Simulation summary

Task: estimate the DFT-HSE06 result for ordered Al0.75Ga0.25Sb0.75P0.25 [R3m, no. 160].
Answer: computed VBM–CBM gap 1.0 eV

Experimentally, unstrained BaSbO3 (breathing-distorted cubic perovskite, Fm-3m) has a smallest direct gap of 2.54 eV (powder, 300 K, diffuse reflectance spectroscopy).
Task: estimate the DFT-HSE06 result for BaSbO3 [R-3, no. 148] (-1.5% biaxial strain in the (11-20) plane).
Answer: computed VBM–CBM gap 1.7 eV

Task: estimate the evGW@r²SCAN result for ordered Ge0.5Si0.5O2 [I41md, no. 109] (-2% uniaxial strain along [110]).
Answer: computed VBM–CBM gap 6.8 eV

Task: estimate the DFT-HSE06 result for Si2Ge3C [Imm2, no. 44] (remark: doubtful).
Answer: computed VBM–CBM gap 0.3 eV